First-principles data

r2SCAN+rVV10 gives Be₂CaAs₂ (P-3m1, no. 164) an E_form of -0.8 eV atom⁻¹.
rev-vdW-DF2 gives tsumoite (bismuth monotelluride) an E_form of -0.2 eV atom⁻¹. When it is measured, the formation enthalpy is -34 kJ/mol (298 K, EMF of concentration cells).
r2SCAN+rVV10 predicts that InZn₂N₂F (I-4m2, no. 119) has an E_form of -0.7 eV atom⁻¹.
DFT-PBEsol gives In₂Cd₂Ba (I4/mmm, no. 139) an E_form of -0.4 eV atom⁻¹.
rev-vdW-DF2 predicts that gold(I) chloride (I4₁/amd, no. 141) has an E_form of -0.3 eV atom⁻¹. Measurements on it find a formation enthalpy of -35.2 kJ/mol (298 K).
DFT-r2SCAN gives BaMgTa2O6 (Fm-3m) an E_form of -2.8 eV atom⁻¹.
DFT-r2SCAN predicts that Ga₃InSe₆ (P1, no. 1) has an E_form of -0.7 eV atom⁻¹.
optB86b-vdW predicts that Cd₅Se₄I₂ (P-4m2, no. 115) has an E_form of -0.6 eV atom⁻¹.
r2SCAN+rVV10 gives Ag₄KAs₂ (R-3m, no. 166) an E_form of -0.1 eV atom⁻¹.
DFT-PBEsol predicts that BeScSi₂ (I4/mmm, no. 139) has an E_form of -0.4 eV atom⁻¹.
rev-vdW-DF2 gives ScAlSe3 (R3m) an E_form of -1.3 eV atom⁻¹.
DFT-r2SCAN gives SnAg₃Ba (I4mm, no. 107) an E_form of -0.3 eV atom⁻¹.
DFT-r2SCAN predicts that TlAuK₂ (Cmcm, no. 63) has an E_form of -0.2 eV atom⁻¹.
DFT-PBEsol predicts that tetragonal BaO2 (I4/mmm) has an E_form of -2.0 eV atom⁻¹. As measured, BaO2 (I4/mmm) has a formation enthalpy of -634 kJ/mol (298 K).
r2SCAN+rVV10 gives BaHSeI (P6₃mc, no. 186) an E_form of -1.4 eV atom⁻¹.
r2SCAN+D4 predicts that CdSb₄Se₇ (P-3m1, no. 164) has an E_form of -0.3 eV atom⁻¹.
r2SCAN+rVV10 predicts that RuNaBr₃ (R-3, no. 148) has an E_form of -0.8 eV atom⁻¹.
r2SCAN+rVV10 gives CsW4S8 (P-1) an E_form of -0.9 eV atom⁻¹.
r2SCAN+rVV10 predicts that cubic lead hafnate (Pm-3m, no. 221) has an E_form of -2.8 eV atom⁻¹.
r2SCAN+D4 gives Ti₂N₂IBr (P2₁/m, no. 11) an E_form of -1.5 eV atom⁻¹.
DFT-r2SCAN gives Hf2SnB2 (P63/mmc) an E_form of -0.8 eV atom⁻¹.
r2SCAN+rVV10 gives Al₃InAs₄ (I-42m, no. 121) an E_form of -0.5 eV atom⁻¹.
r2SCAN+rVV10 predicts that OsPdAs4 (Pc) has an E_form of -0.3 eV atom⁻¹.
DFT-r2SCAN gives CuTc₇Si₁₃ (Cc, no. 9) an E_form of -0.4 eV atom⁻¹.
DFT-r2SCAN predicts that BeMo2O7 (C2) has an E_form of -2.2 eV atom⁻¹.
DFT-PBEsol gives Ba2SrW2O9 (P-1) an E_form of -2.8 eV atom⁻¹.
DFT-r2SCAN gives Hg₃IrTm₄ (Cmmm, no. 65) an E_form of -0.7 eV atom⁻¹.
DFT-r2SCAN gives gallium oxide (P2₁, no. 4) an E_form of -2.1 eV atom⁻¹. In experiments on Ga2O3 (C2/m), the formation enthalpy is -1080 kJ/mol (298 K).
DFT-r2SCAN predicts that Nb4CoBe (P4/mcc) has an E_form of -0.1 eV atom⁻¹.
DFT-PBE gives SrBi (P63/mmc) an E_form of -0.8 eV atom⁻¹.
DFT-r2SCAN predicts that MoTh₂C₂ (P2₁/m, no. 11) has an E_form of -0.3 eV atom⁻¹.
DFT-r2SCAN gives ZnNaP (P-6m2, no. 187) an E_form of -0.5 eV atom⁻¹.